Within optB86b-vdW, orthorhombic ScAl2GaN4 [Pmm2] (using the YAl2GaN4 cell parameters) is found to have a calculated VBM–CBM gap of 2.62 eV.
rhombohedral BaB2SiO6 [R-3] was studied in r2SCAN50, where its calculated VBM–CBM gap equals 10.15 eV.
rhombohedral perovskite lanthanum gallate (at 5 GPa) was studied in DFT-HSE06, where its calculated VBM–CBM gap equals 5.80 eV. In the lab, LaGaO3 (orthorhombic perovskite, Pnma) at ambient pressure shows a band gap of 4.4 eV.
Within DFT-r2SCAN, hexagonal Rh3In [P63/mmc] is found to have a calculated VBM–CBM gap of 0.00 eV.
Within rev-vdW-DF2, Nb2WB6 [R-3m] is found to have a calculated VBM–CBM gap of 0.00 eV.
Within HSEsol, SrPt5 [P6/mmm] is found to have a calculated VBM–CBM gap of 0.00 eV.
tetragonal Na3CuCl4 [I-42m] was studied in SOGGA11-X, where its calculated VBM–CBM gap equals 5.47 eV.
Within DFT-HSE06, rhombohedral PbSnSSe [R3m] is found to have a calculated VBM–CBM gap of 0.30 eV.
monoclinic Y2Fe2CSi2 [C2/m] (at 1.5 GPa) was studied in DFT-PBEsol, where its calculated VBM–CBM gap equals 0.00 eV. When Y2Fe2CSi2 (C2/m) at ambient pressure is measured, the band gap is 0 eV (a metal, no gap).
tetragonal Ca5Bi2O2 [P4/mmm] was studied in DFT-PBEsol, where its calculated VBM–CBM gap equals 0.58 eV.
Within DFT-HSE06, tetragonal Cs2PoBrCl5 [I4mm] is found to have a calculated VBM–CBM gap of 3.89 eV.
tetragonal Hf3TiCN3 [P4/mmm] (using the Hf3ZrCN3 cell parameters) was studied in HISS, where its calculated VBM–CBM gap equals 0.00 eV.
Sr3MoO6 [C2/m] was studied in DD-RSH-CAM, where its calculated VBM–CBM gap equals 4.78 eV.
Within DFT-HSE06, tetragonal Ba2Zn2OSe2F2 [I4/mmm] is found to have a calculated VBM–CBM gap of 2.82 eV.
Within DFT-HSE06, monoclinic Y3Ag4InSe8 [C2/m] (using the Y3Ag4InS8 cell parameters) is found to have a calculated VBM–CBM gap of 1.29 eV.
Within DFT-HSE06, AlB3P4 [Cm] is found to have a calculated VBM–CBM gap of 1.24 eV.